{"compound": "Zn2SnSe4", "space_group": "#82", "method": "PBE0", "calculated direct band gap [eV]": 2.364}
{"compound": "PdNi2InSb", "space_group": "P3m1", "method": "mBEEF", "formation energy from the elements [eV atom⁻¹]": -0.33}
{"compound": "Ni2AgCu2In", "space_group": "#156", "method": "DFT-LDA", "DOS near E_F (about ±0.2 eV) [states/eV per atom]": 0.479}
{"compound": "MnCu4ZnAlGa", "space_group": "#123", "method": "MACE-MPA-0 (machine-learned potential)", "elastic modulus C44 [GPa]": 79.92, "ν_VRH": 0.379, "isotropic aggregate V_P [km/s]": 4.505, "v_t (polycrystal) [km/s]": 1.986, "θ_D^el [K]": 282.5}
{"compound": "PtLi7", "space_group": "Fm-3m", "system": "+3% biaxial strain in the (001) plane, other dimensions held", "method": "LDA (VWN)", "remark": "doubtful: the k-mesh, or the interpolation on it, may be too coarse", "DOS near E_F (about ±0.2 eV) [states/eV per atom]": 0.379}
{"compound": "B20 CrGe", "space_group": "P213", "system": "spins tetrahedral", "method": "r2SCAN meta-GGA", "calculated bandgap energy [eV]": 0.00}
{"compound": "CoPtNi2Si4", "space_group": "#38", "system": "ordered Amm2 structure with 60% unlike-atom pairs", "method": "DFT (PBEsol)", "remark": "doubtful: it relaxed to a cell whose proportions differ from the given one's by over 8%", "V/N [Å^3/atom]": 11.9}
{"compound": "BaHfAsPO8", "space_group": "#8", "system": "+0.8% (100) biaxial strain", "method": "PET-OMat-S (machine-learned potential)", "V/N [Å^3/atom]": 16.2}
{"compound": "Ba3In2O6", "space_group": "#139", "system": "-2.4% (001) biaxial strain", "experimental value": "unstrained Ba3In2O6 (tetragonal, I4/mmm): band gap = 2.8 eV (powder)", "method": "DFT-LDA", "calculated bandgap energy [eV]": 0.97}
{"compound": "La2NiO4", "space_group": "I4/mmm", "system": "+2% biaxial strain in the (001) plane", "method": "DFT (PBEsol)", "magnetic moment per atom [μ_B/atom]": 0.08}
{"compound": "ScHTeSe", "space_group": "#36", "method": "RPA@r2SCAN", "formation energy from the elements [eV atom⁻¹]": -0.95}
{"compound": "YScO3", "space_group": "#62", "system": "uniaxially strained by +1% along [100]", "method": "DD-PBE0", "optical absorption threshold at 10 per micron [eV]": 6.920, "optical reflectivity at a wavelength of 589 nm [%]": 10.88, "refractive index at 589 nm": 1.984, "589 nm extinction coefficient": 0.000, "refractive index at 193 nm": 2.504, "193 nm extinction coefficient": 0.000}
{"compound": "D022 Pd3In", "method": "WC", "DOS near E_F (about ±0.2 eV) [states/eV per atom]": 0.442, "Fermi-surface average of v_F [10⁵ m/s]": 5.923}
{"compound": "Mg2HgCdSe4", "space_group": "#156", "method": "DD-PBE0", "calculated direct band gap [eV]": 1.333}
{"compound": "Mn2FeAl3", "space_group": "#123", "system": "+2% (001) biaxial strain", "method": "DFT-LDA", "DOS near E_F (about ±0.4 eV) [states/eV per atom]": 0.990, "largest single-site spin moment (m_max) [Bohr magnetons]": 1.943, "magnetocrystalline anisotropy per atom (positive favours an easy axis over an easy plane) [meV/atom]": 0.089, "magneto-crystalline anisotropy energy (MAE) per volume (positive values favour an easy axis) [MJ/m³]": 1.155, "element-resolved orbital moment for the most magnetic element [Bohr magnetons]": 0.069}
{"compound": "ZrAgF6", "space_group": "#225", "method": "r2SCAN meta-GGA", "remark": "doubtful", "mean nearest-neighbour (NN) spacing [Å]": 2.035, "a-axis length [Å]": 8.417, "average distance from the Zr site to its 6 nearest neighbors [Å]": 2.012}
{"compound": "Ti2TaRh", "space_group": "#40", "method": "r2SCAN meta-GGA", "DOS near E_F (about ±0.2 eV) [states/eV per atom]": 1.022}
{"compound": "Fe2Ru9Cu", "space_group": "P4/mmm", "system": "on the lattice of Fe2Ni9Cu", "method": "DFT-LDA", "DOS near E_F (about ±0.4 eV) [states/eV per atom]": 0.893}
{"compound": "MgRuCo2C", "space_group": "P4/mmm", "system": "-3% biaxial strain in the (001) plane", "method": "DFT-LDA", "V/N [Å^3/atom]": 10.4}
{"compound": "tetragonal CaTiO3", "system": "uniaxially strained by -2.25% along [001]", "method": "HSE06 hybrid DFT", "⟨ε_⊥⟩ [%]": 0.711}
{"compound": "Mg2Hg2BeZn3S8", "space_group": "#6", "method": "PET-OMAD-S (machine-learned potential)", "lowest optical phonon frequency at Γ (imaginary shown as negative) [cm⁻¹]": 14.13}
{"compound": "BaCaRh4In2", "space_group": "#10", "system": "+3.6% (001) biaxial strain", "method": "r2SCAN meta-GGA", "a-axis length [Å]": 6.162, "lattice constant b [Å]": 4.783, "c lattice constant [Å]": 7.257, "ρ [g/cm³]": 6.694, "mean nearest-neighbour (NN) spacing [Å]": 2.700, "minimum first-shell coordination distance d_min of In [Å]": 2.657}
{"compound": "CuAlF6", "space_group": "#148", "method": "DFT (PBEsol)", "largest single-site spin moment (m_max) [Bohr magnetons]": 1.097}
{"compound": "Sc4InAl2N7", "space_group": "#166", "system": "at 3 GPa", "method": "DFT (PBEsol)", "V/N [Å^3/atom]": 10.4}